{"compound": "orthorhombic K2AgBi", "space_group": "Cmcm", "method": "r2SCAN+rVV10", "lowest optical vibration at Γ [cm⁻¹]": 48, "highest vibration at Γ, with the longitudinal shift [cm⁻¹]": 175}
{"compound": "elpasolite cesium silver indium chloride", "method": "r2SCAN+rVV10", "mean electron effective mass [electron masses]": 0.30}
{"compound": "HfCuSiAs", "space_group": "P4/nmm", "method": "r2SCAN", "net magnetic moment [μB per atom]": 0.00}
{"compound": "tetragonal BaCu6P2", "space_group": "P4/mmm", "method": "r2SCAN", "density [g/cm³]": 6.68, "energy above competing phases [meV/atom]": 2, "cohesive energy [eV/atom]": 3.95, "states at Fermi level [per eV per atom]": 0.28}
{"compound": "orthorhombic Sc3Ir2Si3", "space_group": "Cmcm", "method": "r2SCAN", "volume [Å³ per atom]": 16.7}
{"compound": "trigonal Fe3Rh2Ga", "space_group": "P-3m1", "method": "PBE, from the Fermi surface", "mean plasma frequency [eV]": 3.97}
{"compound": "tetragonal HoNiB4", "space_group": "I4/mmm", "method": "r2SCAN", "resistivity at 300 K of a square wire 8 nm wide in r2SCAN [μΩ cm]": 52.9}
{"compound": "ε-dititanium nitride", "method": "PBEsol", "resistivity at 300 K [μΩ cm]": 20.4}
{"compound": "CoBe", "space_group": "Pm-3m", "method": "PBE", "largest atomic moment [μB]": 0.40, "magnetisation [T]": 0.25, "size of the spin polarisation at Fermi level [%]": 59, "lead of parallel spins over the best other order [meV per magnetic atom]": 9}
{"compound": "LiIr2Ga", "space_group": "Fm-3m", "method": "r2SCAN", "density [g/cm³]": 14.85, "cohesive energy [eV/atom]": 5.01, "states at Fermi level [per eV per atom]": 0.758}
{"compound": "monoclinic potassium bismuth sulfide", "space_group": "C2/c", "method": "r2SCAN+rVV10", "volume [Å³ per atom]": 28.9, "measured": "KBiS2 (R-3m): volume = 27.18 Å³/atom (293 K, diffraction)"}
{"compound": "tetragonal cesium tellurate", "space_group": "P4122", "system": "start: HSE06", "method": "GW (G₀W₀@HSE06)", "calculated band gap [eV]": 5.24}
{"compound": "tetragonal Rb4OF2", "space_group": "I4/mmm", "method": "r2SCAN", "net magnetic moment [μB per atom]": 0.00}
{"compound": "orthorhombic CaMgAg", "space_group": "Pnma", "method": "r2SCAN", "highest vibration at Γ, without the longitudinal shift [cm⁻¹]": 223}
{"compound": "Heusler CuAuZn2", "space_group": "Fm-3m", "method": "r2SCAN", "volume [Å³ per atom]": 14.1, "measured": "volume = 14.26 Å³/atom (diffraction)"}
{"compound": "orthorhombic ordered YTe0.5Se1.5", "space_group": "Imm2", "method": "r2SCAN", "density [g/cm³]": 5.69, "energy above competing phases [meV/atom]": 109, "cohesive energy [eV/atom]": 4.74, "states at Fermi level [per eV per atom]": 0.24}
{"compound": "NaCuIn2S4", "space_group": "I-4", "method": "r2SCAN", "formation energy [eV per atom]": -0.82}
{"compound": "monoclinic Na7P5O16", "space_group": "C2/c", "method": "r2SCAN+rVV10", "formation energy [eV per atom]": -2.39}
{"compound": "cubic ErMg3", "space_group": "Fm-3m", "method": "r2SCAN", "volume [Å³ per atom]": 23.9}
{"compound": "trigonal Mg3SnTe", "space_group": "P3m1", "method": "r2SCAN+rVV10", "formation energy [eV per atom]": -0.45}
{"compound": "monoclinic NaTl4", "space_group": "C2/m", "method": "r2SCAN", "energy above competing phases [meV/atom]": 17, "states at Fermi level [per eV per atom]": 0.44}
{"compound": "orthorhombic Cs2PoSe2", "space_group": "Immm", "method": "r2SCAN", "calculated band gap [eV]": 0.68}
{"compound": "monoclinic LiPSe2", "space_group": "Cc", "method": "r2SCAN", "volume [Å³ per atom]": 21.9}
{"compound": "KTlC4", "space_group": "P-3m1", "method": "r2SCAN", "net magnetic moment [μB per atom]": 0.00}
{"compound": "hexagonal PdBi", "space_group": "P63/mmc", "method": "r2SCAN+rVV10, from the Fermi surface", "mean plasma frequency [eV]": 7.20}
{"compound": "tetragonal thorium nitride iodide", "space_group": "P4/nmm", "method": "HSE06", "calculated band gap [eV]": 3.76}
{"compound": "NiBi2Se", "space_group": "R-3m", "method": "PBEsol", "spin polarisation of the current, negative for the minority spin [%]": 0.0, "ratio of the middle to the lowest plasma frequency": 2.0}
{"compound": "orthorhombic LaRuC2", "space_group": "Cmcm", "method": "r2SCAN", "density [g/cm³]": 7.64, "energy above competing phases [meV/atom]": 26, "cohesive energy [eV/atom]": 6.63, "states at Fermi level [per eV per atom]": 0.51}
{"compound": "hexagonal BaCuSi", "space_group": "P63/mmc", "method": "r2SCAN+rVV10", "density [g/cm³]": 5.12, "energy above competing phases [meV/atom]": 75, "cohesive energy [eV/atom]": 4.03, "states at Fermi level [per eV per atom]": 0.67}
{"compound": "orthorhombic LiCa2Pd2", "space_group": "Immm", "method": "PBEsol", "phonon-limited resistivity at 300 K along the best direction [μΩ cm]": 4.52, "ratio of the highest to the lowest resistivity by direction": 1.95, "phonon-limited resistivity at 77 K by Ziman's formula [μΩ cm]": 1.13, "rise of the phonon-limited resistivity with temperature at 300 K [% per K]": 0.36, "Drude lifetime of the electrons at 300 K [fs]": 31.5, "plasma energy in PBEsol [eV]": 4.92}
{"compound": "orthorhombic Cs2BeGeSe4", "space_group": "Fddd", "method": "r2SCAN+rVV10", "volume [Å³ per atom]": 31.9}
{"compound": "cubic Sr3Mg", "space_group": "Pm-3m", "method": "r2SCAN", "density [g/cm³]": 2.60, "cohesive energy [eV/atom]": 1.72, "states at Fermi level [per eV per atom]": 1.56}